Calculated properties

WMoSe4 (P-6m2) by GFN1-xTB (tight binding) → V/N 19.4 Å³ per atom
AlGaP2 (P3m1), 4 + 4 superlattice by PET-OMat-S (machine-learned potential) → V/N 20.9 Å³ per atom
Bi1 Cu1 In1 Pd1 (P3m1) by r2SCAN+rVV10 → V/N 20.3 Å³ per atom
rock-salt LiCl (Fm-3m) by GGA-PBE → V/N 17.1 Å³ per atom [experimental value: volume 17.00 Å³/atom (diffraction)]
Hf2 N6 Nb1 V1 Zr2 (P3m1), (2+2) SL by GGA-PBE → V/N 11.2 Å³ per atom
C15 HfZn2 by PET-MAD-S 1.6 (machine-learned potential) → V/N 15.9 Å³ per atom [experimental value: volume 16.34 Å³/atom (diffraction)]
B31 RhGe by r²SCAN → V/N 15.1 Å³ per atom [experimental value: volume 15.01 Å³/atom (diffraction)]
Ge1 S2 Se2 Sn1 (P3m1), (1+1) SL by r2SCAN+D3(BJ) → V/N 22.9 Å³ per atom
Ag1 Au1 In1 Sn1 (Pmm2), (1+1) SL by MACE-MPA-0 (machine-learned potential) (remark: doubtful: it relaxed to a cell whose proportions differ from the given one's by over 8%) → V/N 23.5 Å³ per atom
MnWSi2 (Amm2) by MACE-MPA-0 (machine-learned potential) → V/N 13.2 Å³ per atom
Ge4 Hf1 Ti2 Zr1 (Pmm2), (1+1) SL by LDA → V/N 16.7 Å³ per atom
CsCl-type RbBr (Pm-3m) by r²SCAN → V/N 35.2 Å³ per atom [experimental value: RbBr (Fm-3m): volume 40.65 Å³/atom (diffraction)]
Ag1 Cu1 S4 Ta2 (P3m1), (1+1) SL by GGA-PBE → V/N 17.4 Å³ per atom
H7 O1 Zr4 (P-43m) by GGA-PBE → V/N 9.6 Å³ per atom
Co1 Fe2 Ni2 (Cm) by MACE-MPA-0 (machine-learned potential) → V/N 11.4 Å³ per atom
Mo1 S1 Se1 Ti1 (P3m1) by PET-OMAD-S (machine-learned potential) → V/N 15.0 Å³ per atom
matlockite-type BaFBr (P4/nmm) by GGA-PBEsol → V/N 24.7 Å³ per atom [experimental value: volume 25.20 Å³/atom (diffraction)]
Hf1 S1 Te1 (P3m1) by LDA → V/N 24.1 Å³ per atom
S1 Se5 Zn6 (Cm) by PET-MAD-S 1.6 (machine-learned potential) → V/N 22.2 Å³ per atom
CdMgZn2Se2S2 (P3m1), 2 + 2 superlattice by revPBE → V/N 25.3 Å³ per atom
zinc-blende GaAs (F-43m) by PET-OMAD-S (machine-learned potential) → V/N 22.7 Å³ per atom [experimental value: volume 22.59 Å³/atom (diffraction)]
Bi1 Sb1 (P2/m), (3+3) SL by GGA-PBE → V/N 34.4 Å³ per atom
TiSiS4 (Cmmm) by GGA-PBEsol → V/N 17.8 Å³ per atom
As1 I1 S1 (Pnma) by PET-OMat-S+D3(BJ) (machine-learned potential) → V/N 26.7 Å³ per atom
Ga2SbAs (Pmn21), 2 + 2 superlattice by GGA-PBE → V/N 26.9 Å³ per atom
Cd1 Mg1 O4 Zn2 (P4/mmm), (1+1) SL by PW91 → V/N 11.0 Å³ per atom
Mg1 O2 Zn1 (P3m1), (3+3) SL by rigid-ion Morse (force field) → V/N 11.8 Å³ per atom
Cu1 In1 Ni1 Sb1 (Pm), (1+1) SL by LDA → V/N 16.3 Å³ per atom
Au1 Nb3 (Pm-3n) by GGA-PBE → V/N 18.0 Å³ per atom [experimental value: volume 17.66 Å³/atom (diffraction)]
Hg2SeTe (P3m1) by GGA-PBE → V/N 33.9 Å³ per atom
Ba1 Cl1 F1 (P4/nmm) by PET-MAD-S 1.6 (machine-learned potential) → V/N 23.5 Å³ per atom [experimental value: volume 23.56 Å³/atom (diffraction)]
Bi1 Cs2 Li1 (Cmcm) by GGA-PBE → V/N 47.1 Å³ per atom